First-principles data

orthorhombic CuAg₄ [Immm]; DFT-r2SCAN; bulk modulus B0: 111 GPa
trigonal Sc₃Pd₂Cu [P3̄m1]; MACE-MPA-0 (machine-learned potential); Voigt–Reuss–Hill shear modulus: 36.37 GPa; Young's modulus E in the Hill approximation: 96.10 GPa; elastic stiffness coefficient c11: 140.4 GPa; elastic stiffness coefficient c12: 65.75 GPa; elastic stiffness coefficient c13: 62.44 GPa; elastic stiffness coefficient c33: 143.2 GPa
Sc2CuAl3 [P3m1]; DFT-HSE06; elastic stiffness coefficient c33: 105.6 GPa; elastic stiffness coefficient c44: 76.17 GPa; polycrystalline Poisson's ratio ν (Hill average): 0.208; polycrystalline P-wave velocity: 6.769 km/s; transverse acoustic velocity vT in polycrystalline form: 4.109 km/s; Debye temperature derived from elastic moduli: 515.6 K
orthorhombic SrNi₂Ga₂ [Fddd]; DFT-r2SCAN; calculated band-gap energy: 0.00 eV
cubic Ta₃VMn₄Co₈ [Pm3̄m]; optB86b-vdW; density of states within about 0.4 eV of the Fermi energy: 0.851 states/eV per atom; spin polarization near EF: 13.01 %; maximum site-projected spin moment: 3.179 μB
CaNiCl6 [R-3]; DFT (LDA); conduction-band effective mass: 2.35 m₀
AlCo2 [Fd-3m]; WC; density of states within about 0.2 eV of the Fermi energy: 1.263 states/eV per atom; spin polarization near EF: -59.84 %; maximum site-projected spin moment: 1.299 μB
trigonal RuW₃C₂N₂ [P3m1]; DFT-PBEsol; calculated band-gap energy: 0.00 eV
tetragonal CaTiPb₂O₆ [P4mm], +0.75% biaxial strain parallel to (001); DFT-HSE06; calculated minimum direct band gap: 3.037 eV
orthorhombic NiCo₃Si₈ [Cmmm], -2.4% (001) biaxial strain, out-of-plane dimension fixed; PET-OMAD-S (machine-learned potential); strain-induced change in total energy: 19.59 meV/atom; mean in-plane stress σ∥ (positive = tensile): -10.66 GPa
trigonal V₃S₃Se₂Te [P3m1]; rev-vdW-DF2; cell volume per atom: 19.2 A^3/atom
BaPtO3 [P63/mmc], on the lattice of BaNiO3; WC (remark: doubtful: the gap is so narrow that the bands may be crossed or inverted); calculated minimum direct band gap: 0.147 eV
tetragonal TiGe [P4/mmm]; PET-OMAD-S (machine-learned potential) (remark: doubtful: the cell is unstable against strain in DFT); elastic stiffness coefficient c11: 195.6 GPa; elastic stiffness coefficient c12: 37.78 GPa; elastic stiffness coefficient c13: 122.9 GPa; elastic stiffness coefficient c33: 177.9 GPa; elastic stiffness coefficient c44: 58.31 GPa
tetragonal TiCoAgAl [I4̄m2]; EAM (force field) (remark: without LO-TO splitting); top zone-centre optical mode: 305 cm⁻¹
R-niobia, under uniaxial strain of +2.4% in the [001] direction; PET-OMat-S+D3(BJ) (machine-learned potential); cell volume per atom: 14.7 A^3/atom [experiment: unstrained Nb2O5 (C2/m): volume = 14.64 Å³/atom (diffraction)]
tetragonal Mn₂IrCo₂PdGa₂ [P4̄m2], +2.4% biaxial strain parallel to (001); BEEF-vdW; density of states within about 0.2 eV of the Fermi energy: 0.357 states/eV per atom; spin polarization near EF: 57.64 %; maximum site-projected spin moment: 3.337 μB
V2GaB [P63/mmc], on the lattice of V2GaC; DFT-r2SCAN; density of states within about 0.2 eV of the Fermi energy: 0.311 states/eV per atom
PdAu [Imma]; vdW-DF-C09 (remark: doubtful: it includes the strain energy of another functional's geometry); ΔE vs. R3̄m order: -6.492 meV/atom
SrCu3InSe4 [Ama2], on the lattice of SrCu3InS4; DFT-PBEsol; conduction-band effective mass: 0.15 m₀
AgMnTiS4 [Imma]; r2SCAN+rVV10; density of states within about 0.4 eV of the Fermi energy: 0.247 states/eV per atom; maximum site-projected spin moment: 3.805 μB
LaPtPb2 [P4/nmm]; MN15-L; calculated band-gap energy: 0.00 eV
NaCl-type chromium monocarbide, -3% biaxial strain parallel to (001); DFT-r2SCAN; total magnetic moment per atom: 0.91 Bohr magnetons per atom
orthorhombic Fe₅Ni₄Si₃ [Imm2], 83% unlike-species pairs, Imm2 ordering; DFT-PBEsol; cell volume per atom: 10.5 A^3/atom
monoclinic Ga₄NP₂As [Cm], under uniaxial strain of +3% in the [001] direction; SOGGA; calculated band-gap energy: 0.00 eV